Calculated properties

With HSE, we obtain for CaLa2MnO6 [R-3] a volume of 13.0 Å3/atom.
Calculations on BaCuLaMg2 [P4/mmm] with SevenNet-l3i5 (machine-learned potential) yield a volume of 30.1 Å3/atom.
Calculations on Co2Ti [I41/amd] with GGA-PBEsol yield a volume of 11.5 Å3/atom. When Co2Ti (Fd-3m) is measured, the volume is 12.55 Å³/atom (diffraction).
With HSE06+D3(BJ), we obtain for F3Kr [P21/c] a volume of 17.7 Å3/atom.
With rev-vdW-DF2, we obtain for Cl3GeH4N [R3] a volume of 17.0 Å3/atom.
With GGA-PBEsol, we obtain for As7Ga6In [R3m] a volume of 23.5 Å3/atom.
Calculations on HgGaSe2 [I4/mcm] (at 8 GPa) with GGA-PBEsol yield a volume of 20.0 Å3/atom.
Calculations on litharge (OPb) with rVV10 yield a volume of 20.8 Å3/atom. Experiment gives it a volume of 19.64 Å³/atom (diffraction).